Simulation summary

crystal, space group, case, theory, remark, result, experimental value
Cs₂Ni₃ZrF₁₂, R-3m, -, PBE+U, -, formation energy per atom -3.0 eV per atom, -
Ti₂ZrCN₂, I4/mmm, -, DFT (PBEsol), -, density of states within about 0.2 eV of the Fermi energy 0.380 states/eV per atom, -
ordered SnS₁.₅Se₀.₅, P2₁/m, "(001) plane strained biaxially by -2.25%, remaining dimensions unchanged", PBE+D3(BJ), -, E(ε) − E(0) 11.96 meV atom⁻¹; half-trace of the in-plane stress tensor (compression negative) -3.772 GPa, -
TaPtSi2, Pmn21, -, PET-MAD-S 1.6 (machine-learned potential), -, minimum optical phonon frequency ω_min at the Γ point (imaginary modes negative) 81.96 cm-1, -
titanium disulfide, P-3m1, (0001)-plane biaxial strain: +3%, PBE+D3(BJ), without LO-TO splitting, highest phonon wavenumber at q = 0 (without LO–TO splitting) 354 cm-1, -
ordered In₀.₅Ga₁.₅O₃, R3, -, HSE06@PBE, -, calculated Eg 3.4 eV, In0.5Ga1.5O3 (alloy): band gap = 4.55 eV (PLD film)
Pd₅In₃, Pbam, (010)-plane biaxial strain: +1%, PET-OMat-S (machine-learned potential), -, atomic volume 17 Å3/atom, unstrained Pd5In3 (Pbam): volume = 16.35 Å³/atom (diffraction)
LaBi3O8, Cm, +3% biaxial strain in the (100) plane, HSE06@PBE, -, calculated Eg 1.8 eV, -
zinc-blende indium antimonide, -, -0.8% strain applied along the [111] axis, CHGNet 0.3.0+D3(BJ) (machine-learned potential), -, E(ε) − E(0) -0.031 meV atom⁻¹; uniaxial stress (tension positive) 0.035 GPa, -
rubidium hydroxide, P2₁/m, -, DFT (r2SCAN), -, calculated Eg 3.9 eV, -
Sc₄In₃YN₈, Pm, (001)-plane biaxial strain: -1.6%, DFT (PBEsol), -, orientationally averaged effective hole mass (harmonic average) 0.591 m_e; E(ε) − E(0) 8.832 meV atom⁻¹; half-trace of the in-plane stress tensor (compression negative) -7.254 GPa, -
CdZnW₂O₆, R3, -, DFT (LDA), -, density of states within about 0.2 eV of the Fermi energy 0.449 states/eV per atom, -
RbO₄Cl, F-43m, (001)-plane biaxial strain: -1.2%, PET-OMAD-S (machine-learned potential), -, atomic volume 18 Å3/atom, unstrained RbO4Cl (F-43m): volume = 18.65 Å³/atom (diffraction)
MgFeF₄, Cmmm, -2.25% axial strain along [001] at fixed cross-section, DFT (PBEsol), -, calculated Eg 0.0 eV, -
MgLa2O4, I4/mmm, "+1.6% biaxial strain in the (001) plane, other dimensions held", LAK, -, effective mass of electrons 0.58 m_e, -
ZrV₂IrSi₄, Pm, -, PET-OMat-S (machine-learned potential), -, atomic volume 15 Å3/atom, -
BaSrPbSnO₆, I-4, -, DFT (PBEsol), -, calculated Eg (direct) 0.486 eV, -
YCrCo₈Si₄, I4/mcm, -, DFT (PBE), -, largest local magnetic moment (spin contribution) 1.020 μ_B, -
ordered Ga₁.₅Al₀.₅O₃, Cm, (100)-plane biaxial strain: -2.4%, DFT (PBE), -, longest Ga–neighbour distance in the first coordination sphere 2.124 angstrom; ε⊥ (normal to the (100) plane) 2.885 %, -
TiWRu2, Pmma, -, DFT (PBE), -, formation energy per atom -0.3 eV per atom, -
Pb₂HgSn₂Te₅, P4mm, P = 1 GPa, LDA+SOC, doubtful, density of states within about 0.2 eV of the Fermi energy 0.348 states/eV per atom, -
BiInSe₂Te, R3m, -, PET-OMAD-S+D3(BJ) (machine-learned potential), -, isotropic shear modulus μ (Hill approximation) 17.07 GPa; polycrystalline Young's modulus (Hill) 45.93 GPa; c11 76.60 GPa; c12 40.43 GPa; c13 37.81 GPa; c33 62.29 GPa, -
HfZr₂O₆, Immm, P = 16 GPa, HSE06@PBE, -, calculated Eg (direct) 5.769 eV, -
indium monosulfide, P6₃/mmc, -, MACE-MPA-0+D3(BJ) (machine-learned potential), -, atomic volume 27 Å3/atom, InS (Pnnm): volume = 23.29 Å³/atom (diffraction)